| crystal | space group | case | functional | remark | result | measured |
|---|---|---|---|---|---|---|
| SnZnPbS3 | P3m1 | - | PET-OMAD-S (machine-learned potential) | - | formation energy -0.49 eV/atom | - |
| MgZn2O3 | I-4m2 | +2% biaxial strain in the (110) plane, other dimensions held | GGA-PBEsol | - | energy relative to the unstrained cell 7.609 meV/atom; mean in-plane stress, positive in tension 5.213 GPa | - |
| CaPbSn2O6 | Fm-3m | - | SevenNet-l3i5 (machine-learned potential) | - | formation energy -1.70 eV/atom | - |
| Co2PbF6 | P-31m | - | AM05 | - | net magnetic moment 0.67 μB/atom | - |
| ordered In0.5Ga0.5Sb | R-3m | - | DFT-LDA | without LO-TO splitting | highest zone-center phonon frequency 121 cm-1 | - |
| ZnPt6Fe | P4/mmm | - | GGA-PBEsol | - | volume 14.4 Å³/atom | - |
| SnCdAg2Se2Te2 | Ama2 | - | PET-OMat-S (machine-learned potential) | - | formation energy -0.23 eV/atom | - |
| Fe2CoGe | F-43m | +2% biaxial strain in the (110) plane | MACE-MPA-0 (machine-learned potential) | - | energy relative to the unstrained cell 10.15 meV/atom; mean in-plane stress, positive in tension 6.555 GPa | - |
| CdMg7S6Se2 | P3m1 | +2% biaxial strain in the (0001) plane | HSE06 hybrid DFT | - | strain normal to the (0001) plane -1.542 % | - |
| MgTe | Fm-3m | - | HSE06 hybrid DFT | - | volume 26.0 Å³/atom | MgTe (P63mc): volume 33.00 Å³/atom (diffraction) |
| RuZr2Ge2 | P4/mbm | - | r2SCAN meta-GGA | - | elastic constant C33 243.4 GPa; elastic constant C44 105.8 GPa; Poisson's ratio (Hill average) 0.298; longitudinal speed of sound in a polycrystal 5.745 km/s; transverse speed of sound in a polycrystal 3.083 km/s; elastic Debye temperature 395.0 K | - |
| VMo3S2Se6 | Pm | (001) biaxial strain, ε = +2.4% | rev-vdW-DF2 | - | density of states within about 0.4 eV of the Fermi level 0.336 states/eV per atom; energy relative to the unstrained cell 13.97 meV/atom; mean in-plane stress, positive in tension 4.673 GPa | - |
| Ni3O | P6322 | - | DFT-LDA | - | density of states within about 0.2 eV of the Fermi level 1.377 states/eV per atom; largest spin moment on one atom 0.000 μB | - |
| NiAs-type NbS | - | - | HSE06 hybrid DFT | - | volume 15.3 Å³/atom | volume 15.42 Å³/atom (diffraction) |
| ordered GeS1.5Te0.5 | - | atomically thin sheet, under an in-plane biaxial strain of -1.6% | SCAN+rVV10 | doubtful | work function 5.26 eV | - |
| LiLa2NbO6 | P21/c | +1% uniaxial strain along [001], other dimensions held | r2SCAN meta-GGA | - | mean electron effective mass 2.17 m_e | - |